Computed values

Formula  Symmetry  System  Theory  Result  measured
Cu1 Fe1 S1 Se1  #25  temperature: 300  r2SCAN  4-phonon to total scattering rate ratio τ_4ph⁻¹/τ_tot⁻¹ for heat-carrying modes at 300 K (r2SCAN) 22 %; phonon mean free path at 50% cumulative lattice thermal conductivity at 300 K (BTE, r2SCAN) 154.9 nm  -
Cu2 Rb2 S1 Se1  #187  -  HSE06  computed minimum direct band gap 1.24 eV; bandgap calculated with spin–orbit coupling (SOC) 1.20 eV  -
3R-AgCoO₂  -  (112̄0) face, spin-unpolarized  r2SCAN+U  specific surface energy 1.71 J m⁻²  -
C1 La1 Ru3  #221  -  Meep, on r2SCAN+rVV10  365 nm extinction ratio as a wire-grid polarizer 28.4 dB; wire-grid transmittance T at λ = 365 nm 65 %  -
Cu5 O8 Zn1  #119  -  r2SCAN+U  mass per unit volume 6.05 g/cm3; E_compound − E_competing phases 78 meV atom⁻¹  -
H3 Nb1 Ni1  #63  -  r2SCAN  mass per unit volume 7.18 g/cm3; E_compound − E_competing phases -4 meV atom⁻¹; cohesive energy 3.79 eV atom⁻¹; density of states at the Fermi energy 0.27 per eV per atom  -
Be1 Mg1 O4 Si1  #63  temperature: 300  r2SCAN  lattice thermal conductivity along the most conductive direction at 300 K (BTE, r2SCAN) 49.35 W/(m·K); average lattice thermal conductivity κL at 300 K without isotope scattering (Boltzmann transport equation, r2SCAN) 32.82 W/(m·K); Γ_4ph/Γ_total of heat-carrying phonons at 300 K (r2SCAN, BTE) 4.0 %; phonon mean free path at 50% cumulative lattice thermal conductivity at 300 K (BTE, r2SCAN) 52.5 nm; κL along a at 300 K (BTE, r2SCAN) 25.95 W/(m·K); r2SCAN lattice thermal conductivity κL in the b direction at 300 K from the phonon Boltzmann equation 20.92 W/(m·K)  -
O2 Si1  #40  -  r2SCAN  atomic volume 15.2 Å^3/atom  O2 Si1 (P3221): volume = 12.54 Å³/atom (diffraction)
BeB2S4  I-4  -  G0W0 from r2SCAN  computed smallest direct gap from G0W0 with spin-orbit coupling 3.78 eV; computed difference between the direct and fundamental band gaps (G0W0+SOC) 0.00 eV  -
Ge3 Se4 Sn1  #146  -  B3LYP  computed minimum direct band gap 2.18 eV; bandgap calculated with spin–orbit coupling (SOC) 2.02 eV; mass per unit volume 4.50 g/cm3; E_compound − E_competing phases 32 meV atom⁻¹  -
Hf1 O2  #31  (010) face  r2SCAN  specific surface energy 1.03 J m⁻²  -
Ge1 H3 K2  #156  (0001) face  r2SCAN  specific surface energy 0.19 J m⁻²  -